Calculated properties

Compound & Symmetry & System & Theory & Remark & Result & measured \\
\hline
VO2(B) & C2/m & - & PBE & - & density of electronic states g(E) within roughly 0.4 eV on either side of the Fermi level 0.384 states/eV per atom; spin polarization near E_F 95.09 %; highest spin moment of any atom 1.264 μB & - \\
ferroelectric lithium niobate & - & [11-20] axis strained uniaxially by +0.8% & SevenNet-0 (machine-learned potential) & - & cell volume per atom 11 Å³/atom & unstrained LiNbO3 (R3c): volume = 10.62 Å³/atom (300 K, diffraction) \\
ordered Hf0.5Zr0.5S2 & No. 119 & - & SevenNet-0+D3(BJ) (machine-learned potential) & - & isotropic shear modulus μ (Hill approximation) 31.39 GPa; VRH-averaged elastic modulus E 78.87 GPa; elastic modulus C11 201.5 GPa; elastic modulus C12 30.87 GPa; elastic modulus C13 18.82 GPa; elastic modulus C33 49.63 GPa & - \\
SnGe6Pb & No. 6 & +1% (100) biaxial strain & PBE & - & cell volume per atom 28 Å³/atom & - \\
Nb2AlN3 & No. 12 & - & PBEsol & - & ΔH_f -1.2 eV atom⁻¹ & - \\
In2B3N5 & No. 42 & - & rev-vdW-DF2 & - & ΔH_f -0.4 eV atom⁻¹ & - \\
CrSnF6 & No. 148 & - & PBE & - & calculated band gap 0.0 eV & - \\
wurtzite gallium phosphide & No. 186 & under uniaxial strain of +1.5% in the [1-100] direction, other dimensions fixed & PBEsol & - & average nearest-neighbor distance ⟨d_NN⟩ 2.361 Å; shortest Ga–neighbor distance in the first coordination shell 2.361 Å; d_max from Ga to its first coordination shell 2.370 Å & - \\
BaYMn2O5 & No. 123 & ISPIN = 1 & LDA & - & density of electronic states g(E) within roughly 0.2 eV on either side of the Fermi level 1.262 states/eV per atom & - \\
lutetium tantalate & No. 7 & - & PBEsol & doubtful & electron effective mass m* 1.44 m0 & - \\
ordered Ga0.2Al0.8P0.2As0.8 & No. 160 & -2% (0001) biaxial strain & PBE & - & cell volume per atom 22 Å³/atom & - \\
ordered Cd0.5Zn0.5S0.5Se0.5 & No. 156 & - & PBE & - & electron effective mass m* 0.10 m0 & - \\
MoReS2Se2 & No. 187 & -0.5% (0001) biaxial strain & r2SCAN+D3(BJ) & - & cell volume per atom 19 Å³/atom & - \\
copper indium oxide & No. 160 & [11-20] axis strained uniaxially by -1.5% & PBE & - & density of electronic states g(E) within roughly 0.2 eV on either side of the Fermi level 0.369 states/eV per atom; mean Fermi velocity ⟨v_F⟩ 1.660 10⁵ m/s; energy relative to the unstrained structure -0.145 meV atom⁻¹; tension-positive uniaxial stress -0.291 GPa & - \\
In2CO3 & No. 193 & - & MACE-MPA-0 (machine-learned potential) & - & ΔH_f -1.1 eV atom⁻¹ & - \\
FeTaO2Se2 & No. 10 & - & LDA+U & - & density of electronic states g(E) within roughly 0.4 eV on either side of the Fermi level 0.352 states/eV per atom; highest spin moment of any atom 3.570 μB & - \\